| compound | space group | system | measured | method | remark | result |
|---|---|---|---|---|---|---|
| SnGeSi6 | Pm | - | - | DFT-PBEsol | - | V/N 21.9 A^3/atom |
| V2Pd | P4/nmm | under 4 GPa | - | DFT-HSE06 | doubtful: the k-mesh, or the interpolation on it, may be too coarse; without LO-TO splitting | highest Γ-point phonon frequency 362 cm⁻¹ |
| Ca4Zn | I4/m | - | - | r²SCAN+SOC | doubtful: it includes the strain energy of another functional's geometry | ΔHf -0.09 eV per atom |
| Al7As3Sb4 | R3m | - | - | DFT-HSE06 | - | calculated band gap 1.15 eV |
| Zn3Ag3Al2 | P-62m | - | - | DFT-PBEsol | - | density of states N(E) averaged over approximately EF ± 0.2 eV 0.351 states/eV per atom |
| Si5C | I-4m2 | ε_biax = +2.25% in the (001) plane | - | GFN1-xTB (tight binding) | - | density of states N(E) averaged over approximately EF ± 0.2 eV 0.046 states/eV per atom; strain-induced change in total energy 9.456 meV/atom; average in-plane stress (tensile positive) 3.778 GPa |
| cubic perovskite KTaO3 | - | +0.5% uniaxial strain parallel to [110] | unstrained KTaO3 (Pm-3m): volume = 12.69 Å³/atom (298 K, diffraction) | DFT-PBEsol | - | V/N 12.7 A^3/atom |
| Cu3Au-type VIr3 | - | - | - | TM | - | density of states N(E) averaged over approximately EF ± 0.2 eV 0.515 states/eV per atom; Fermi-surface average of vF 4.890 10⁵ m/s |
| GeCl2 | P2_12_12_1 | - | - | rVV10 | - | V/N 27.0 A^3/atom |
| InBiO4 | P2/c | -1.5% biaxial strain in the (001) plane | - | DFT-PBEsol | - | V/N 12.9 A^3/atom |
| Cr3Si-type Mo3Sn | - | - | - | TM | - | ΔHf -0.07 eV per atom |
| YCu5 | F-43m | - | - | DFT-HSE06 | - | density of states N(E) averaged over approximately EF ± 0.2 eV 0.457 states/eV per atom |
| TiSn2Se6 | C2/m | - | - | r²SCAN+D3(BJ) | - | a-axis length 13.86 Å; unit-cell parameter b 3.737 Å; length of lattice vector c 9.068 Å; volumetric mass density 5.575 g cm⁻³; average nearest-neighbour interatomic distance 2.634 Å; β angle of the conventional unit cell 105.6 ° |
| C54 TiSi2 | - | +2.4% uniaxial strain parallel to [100] | unstrained TiSi2 (Fddd): volume = 14.14 Å³/atom (diffraction) | AM05 | - | V/N 14.0 A^3/atom |
| Ag5Sn | C2 | -3% biaxial strain in the (100) plane | - | DFT-PBEsol | without LO-TO splitting | highest Γ-point phonon frequency 183 cm⁻¹ |
| SrAu3Zn2 | P6/mmm | - | - | DFT-PBEsol | - | lowest Γ-point phonon frequency excluding acoustic modes (imaginary reported as negative) 46.86 cm⁻¹; ρab (phonon-limited, 300 K) 19.74 μΩ-cm; e-ph resistivity at 300 K (I ∥ c) 8.870 μΩ-cm; λe-ph 0.534; average distance an electron travels between collisions at 300 K 7.934 nm |